DFT results

With DFT-PBEsol, we obtain for the (11-20) surface of GeSi2C2Sn (P3m1) (5.3 Å film) an ionization potential (IP) of 4.57 eV. With DFT (LDA), we obtain for a monoclinic GaAlO₃(100) slab (17.5 Å thick) a theoretical energy band gap of 3.10 eV. In experiments on GaAlO3 (alloy, R-3c), the band gap is 6.45 eV (film, XPS energy-loss onset). Calculations on an ordered AlAs₀.₅Sb₀.₅(112̄0) slab (P3m1) (8.4 Å thick) with DFT-r2SCAN yield an average distance from each atom to its closest neighbor of 2.484 Å, a geometric slab thickness excluding atomic radii of 7.179 Å and a shortest interatomic contact of 2.405 Å. Calculations on Ni₂AlSb (Pmm2) with PET-OMat-S (machine-learned potential) yield a bulk modulus of 118 GPa. Calculations on rhombohedral LAO with DFT-PBE yield a crystal density of 6.373 g/cc, an average distance from each atom to its closest neighbor of 2.036 Å, an a-axis lattice constant of 5.411 Å, a cell parameter along the c axis of 13.19 Å and a mean separation ⟨d⟩ between aluminum and its 6 closest neighbors of 1.922 Å. As measured, LaAlO3 (R-3c) has a density of 6.532 g/cm³ (perovskite, from unit-cell volume) and a = 3.792 Å (pseudocubic, 298 K, pseudocubic cell). Calculations on a rosiaite-type strontium metaantimonate(112̄0) slab (10.7 Å thick) with DFT-r2SCAN yield a theoretical smallest direct gap of 2.447 eV. Calculations on a sheet of ZrSeTe (P3m1) (2 layers) with DFT (LDA) yield a work function Φ of 5.18 eV. With DFT (LDA), we obtain for a β-silicon carbide(110) slab (slab thickness 7.7 Å, H-passivated) an ionization potential (IP) of 5.28 eV.